Calculated properties

HSEsol gives kotulskite (PdTe) [P6_3/mmc, #194] a mean density of states in a window of roughly ±0.2 eV centred on E_F of 0.346 states/eV per atom and a ⟨v_F⟩ of 7.391 10⁵ m/s.
LAK predicts that Hf3PdCoAgAl3 [P-6, #174] has a mean density of states in a window of roughly ±0.2 eV centred on E_F of 0.388 states/eV per atom.
TM predicts that Cu2ZnGaTe4 [I-4] (+1% uniaxial strain along [100]) has a mean density of states in a window of roughly ±0.2 eV centred on E_F of 0.459 states/eV per atom.
vdW-DF3-opt2 gives ZrS [P4/nmm] (+1.5% biaxial strain in the (110) plane) a mean density of states in a window of roughly ±0.2 eV centred on E_F of 0.710 states/eV per atom, a ⟨v_F⟩ of 4.565 10⁵ m/s, an energy relative to the unstrained structure of 7.281 meV/atom and a mean in-plane stress (negative in compression) of 4.363 GPa.
DFT-LDA gives UMn2 [Fd-3m, #227] a mean density of states in a window of roughly ±0.2 eV centred on E_F of 2.155 states/eV per atom, a spin polarization near the Fermi level of 2.50 % and a largest local magnetic moment (spin contribution) of 0.696 μ_B.
GGA-PBEsol gives Mo3PtB4 [Pmmm, #47] (+1.5% strain applied along the [100] axis) a mean density of states in a window of roughly ±0.2 eV centred on E_F of 0.478 states/eV per atom, an energy relative to the unstrained structure of 1.901 meV/atom and a uniaxial stress (tension positive) of 4.258 GPa.
r²SCAN gives Ti2C [P-3m1, #164] (lattice fixed to that of Zr2C) a mean density of states in a window of roughly ±0.2 eV centred on E_F of 0.973 states/eV per atom and a ⟨v_F⟩ of 2.172 10⁵ m/s.
r²SCAN gives MoWSb3 [Cm, #8] (P = 1 GPa) a mean density of states in a window of roughly ±0.2 eV centred on E_F of 0.384 states/eV per atom.
PBEsol+SOC gives Zr2NiAs2 [P6_3/mmc, #194] a mean density of states in a window of roughly ±0.2 eV centred on E_F of 0.198 states/eV per atom.
GGA-PBEsol gives Ta4RhFe3 [P4/mmm, #123] ([100], [001] shear strain component = +0.75%) a mean density of states in a window of roughly ±0.2 eV centred on E_F of 0.902 states/eV per atom, a spin polarization near the Fermi level of 37.87 %, a largest local magnetic moment (spin contribution) of 1.340 μ_B, an energy relative to the unstrained structure of 0.159 meV/atom and a shear stress component of 0.474 GPa.
DFT-LDA gives Hf8Mo [I4/mmm, #139] a mean density of states in a window of roughly ±0.2 eV centred on E_F of 1.495 states/eV per atom.
rSCAN gives Co3Cu [P-6m2] (+1.6% biaxial strain in the (0001) plane, other dimensions held) a mean density of states in a window of roughly ±0.2 eV centred on E_F of 0.908 states/eV per atom, a ⟨v_F⟩ of 2.927 10⁵ m/s, a spin polarization near the Fermi level of -70.33 % and a largest local magnetic moment (spin contribution) of 1.819 μ_B.
r²SCAN gives MnPd3 [P6_3/mmc, #194] a mean density of states in a window of roughly ±0.2 eV centred on E_F of 0.744 states/eV per atom, a Hill shear modulus of 45.83 GPa, an aggregate Young's modulus Y (VRH) of 125.6 GPa, an elastic modulus C11 of 227.1 GPa, an elastic modulus C12 of 135.6 GPa and an elastic modulus C13 of 116.7 GPa.
rVV10 gives WTe3 [Cmcm, #63] ([001], [100] shear strain component = +1.8%) a mean density of states in a window of roughly ±0.2 eV centred on E_F of 0.446 states/eV per atom, an energy relative to the unstrained structure of 1.345 meV/atom and a shear stress component of 0.889 GPa.
PBEsol+SOC predicts that VO2 [Fm-3m] has a mean density of states in a window of roughly ±0.2 eV centred on E_F of 0.674 states/eV per atom, a largest local magnetic moment (spin contribution) of 1.116 μ_B and a maximum absolute site-resolved orbital moment m_orb of 0.022 μ_B.
r²SCAN predicts that Pd2Sn [P63/mmc] has a mean density of states in a window of roughly ±0.2 eV centred on E_F of 0.400 states/eV per atom.
In the lab, Ni3Al (Pm-3m) shows an ordered moment of 0.075 μB (cubic Cu3Au type (L1_2), for Ni, magnetisation). DFT-LDA gives gamma′-Ni3Al [Pm-3m, #221] (remark: doubtful: the run may have ended in a false, metastable or unconverged electronic or spin state) a mean density of states in a window of roughly ±0.2 eV centred on E_F of 1.149 states/eV per atom, a ⟨v_F⟩ of 2.166 10⁵ m/s and a largest local magnetic moment (spin contribution) of 0.000 μ_B.
DFT-LDA predicts that LaB4C4 [P-6m2] (+1.2% biaxial strain in the (0001) plane) has a mean density of states in a window of roughly ±0.2 eV centred on E_F of 0.424 states/eV per atom, an energy relative to the unstrained structure of 6.055 meV/atom and a mean in-plane stress (negative in compression) of 6.486 GPa.
rev-vdW-DF2 predicts that LaPd2Al2 [P4/nmm, #129] has a mean density of states in a window of roughly ±0.2 eV centred on E_F of 0.728 states/eV per atom.
SOGGA predicts that BaPd2Sb2 [C2/m, #12] (P = 3 GPa) has a mean density of states in a window of roughly ±0.2 eV centred on E_F of 0.433 states/eV per atom.
TPSS gives rocksalt ScN [Fm-3m, #225] (under biaxial strain of +1.5% in the (110) plane) a mean density of states in a window of roughly ±0.2 eV centred on E_F of 0.020 states/eV per atom.
v2-sregTM gives In4NP2Sb [Pmm2, #25] a mean density of states in a window of roughly ±0.2 eV centred on E_F of 0.120 states/eV per atom.
revTPSS gives Ca3Ag2Sn [P4/mmm, #123] a mean density of states in a window of roughly ±0.2 eV centred on E_F of 0.530 states/eV per atom.
vdW-DF3-opt2 gives Nb2CSe2 [R-3m, #166] (input structure in space group R-3m) a mean density of states in a window of roughly ±0.2 eV centred on E_F of 0.226 states/eV per atom and an energy difference ΔE with respect to the P-3m1 phase of 3.30 meV/atom.